Simulation summary

Formula, Symmetry, Case, Functional, Remark, Result, observed
Ta₂SbS₄, "P3̄m1, No. 164", -, "r2SCAN+rVV10, for the best-conducting or the mean polarisation", -, ħω_p of the lowest plasmon (most conductive polarisation or polarisation average) 21.09 eV, -
Na₃HO, "R3̄, No. 148", -, rev-vdW-DF2, -, mean atomic volume 16.5 Å³ per atom, -
YLi₂IO₆, "R3̄, No. 148", -, "r2SCAN, of the electrons alone, at long wavelengths", -, index of refraction 1.843; optical anisotropy Δn 0.029, -
Al₃Ru₂Ti₁₅, "P1, No. 1", -, "a learned potential, on a structure that the potential relaxed and DFT didn't", -, "volume of the MLFF-optimized structure without DFT optimization 16.44 Å³ per atom; MLFF formation energy E_form of the MLFF-optimised structure without DFT re-optimisation -0.220 eV atom⁻¹; MLP-predicted formation energy with respect to competing phases for a structure relaxed by the MLP only, without DFT 96 meV per atom", -
Na₂H₂SeS, "Pmc2₁, No. 26", -, DFT (r2SCAN), -, ΔEf -0.75 eV atom⁻¹, -
AcHO, "P4₂/mmc, No. 131", -, the Bethe-Salpeter equation (on r2SCAN's bands), -, Bethe-Salpeter binding energy Eb of the first singlet exciton 0.326 eV; first bright exciton energy above S1 0.000 meV; total oscillator strength density of the lowest-lying bright exciton 0.52 per nm³; first bright exciton's oscillator strength in its most strongly absorbed polarisation 1.6 per nm³, -
MoO3, P31m, -, DFT (r2SCAN), -, calculated Eg 2.69 eV, "MoO3 (α, orthorhombic): band gap = 3.0 eV (bulk, approximate value)"
TaInOF₄, "P1̄, No. 2", -, r2SCAN+rVV10, -, ΔEf -2.98 eV atom⁻¹, -
Nb₂S₃Cl₄, "P1, No. 1", -, r2SCAN+rVV10, -, total magnetic moment per atom 0.00 μB per atom, -
TaCsSeF₄, "P4/m, No. 83", -, r2SCAN+rVV10, -, total magnetic moment per atom 0.00 μB per atom, -
In₄Pt₄Na, "R3̄m, No. 166", -, DFT (r2SCAN), -, D_calc 12.27 g/cm^3; energy relative to competing phases 96 meV per atom; cohesive energy of the solid 4.21 eV atom⁻¹; electronic density of states at the Fermi level N(EF) 0.39 per eV per atom, -
dibarium titanate (Ba₂TiO₄), "Fmm2, No. 42", -, DD-r2SCANH with spin-orbit coupling, -, calculated Eg 4.36 eV, -
V₃Nb₂K₃O₁₄, "P31m, No. 157", -, DFT (r2SCAN), -, D_calc 3.32 g/cm^3; cohesive energy of the solid 5.72 eV atom⁻¹, -
LiCdAs, P4/nmm, -, r2SCAN with spin-orbit coupling, -, r2SCAN+SOC band gap 0.42 eV; topological gap Δ_topo at the r2SCAN level 0.00 eV, -
SnGe₄Te₅, "R3m, No. 160", "temperature: 600, bands: hse06, doping: 19", "Boltzmann transport at a constant relaxation time (r2SCAN's bands fitted to HSE06's, with spin-orbit coupling)", -, "p-type Seebeck coefficient S (10¹⁹ cm⁻³, 600 K, CRTA) 304 μV/K; conductivity effective mass m*c for 10¹⁹ cm⁻³ p-type doping at 600 K 0.47 mₑ; p-type complexity factor Nv*K* at 600 K and p = 10¹⁹ cm⁻³ 1.3; p-type power factor maximised over carrier concentration at 600 K for a 10 fs scattering time 24.2 μW/(cm K²); peak thermoelectric power factor (PF) for holes along the most favourable axis at 600 K with a constant relaxation time of 10 fs 25.9 μW/(cm K²); thermoelectric power factor (PF) anisotropy ratio, best/worst axis, with hole doping optimised for the best axis (T = 600 K) 1.4", -
pyrite-type iron diselenide, -, -, r2SCAN+rVV10, -, ΔEf -0.32 eV atom⁻¹, "FeSe2 (Pnnm): formation enthalpy = -109 kJ/mol, or -0.376 eV per atom (give or take 0.052, at 298 K)"
WRbSbO₆, "Ima2, No. 46", -, "at 0 K, r2SCAN", -, largest linear electro-optic coefficient at constant strain 14.39 pm/V; n³r^S in the optimum orientation 109.8 pm/V; maximum clamped EO figure of merit n³r/εr (εr in the field direction) 5.53 pm/V, -
orthorhombic samarium orthochromite, -, -, "r2SCAN, averaged at 300 K", -, average effective mass of holes 4.38 mₑ, -
La2MgGe2, P4/mbm, -, r2SCAN+rVV10, -, total magnetic moment per atom 0.00 μB per atom, -
B2 RuZr, -, -, DFT (r2SCAN), -, width of the hyperbolic energy window 0.00 eV; C* value in CIELAB colour space 3; L* 76; a* value 2; b* 2; lowest of the three principal plasma energies 4.79 eV, -
CuZr₂, "I4/mmm, No. 139", -, "r2SCAN+rVV10, for the best-conducting or the mean polarisation", above a zero of ε1 at 0.90 eV that is too damped to count, ħω_p of the lowest plasmon (most conductive polarisation or polarisation average) 15.69 eV, -
PbNbTe2, P-6m2, -, r2SCAN+rVV10, -, D_calc 7.96 g/cm^3; energy relative to competing phases 75 meV per atom; cohesive energy of the solid 4.15 eV atom⁻¹; electronic density of states at the Fermi level N(EF) 0.51 per eV per atom, -
gamma-titanium monohydride, "P4₂/mmc, No. 131", -, DFT (r2SCAN), -, α²F-weighted log-average phonon energy from r2SCAN 21.8 meV; r2SCAN-calculated λ × mean-squared phonon energy 314 meV², -
La₂AsH₃, "P3̄m1, No. 164", "temperature: 300, bands: hse06, carriers: holes, doping: 19", perturbation theory (r2SCAN), -, ε∞ (AMSET input) 9.6, -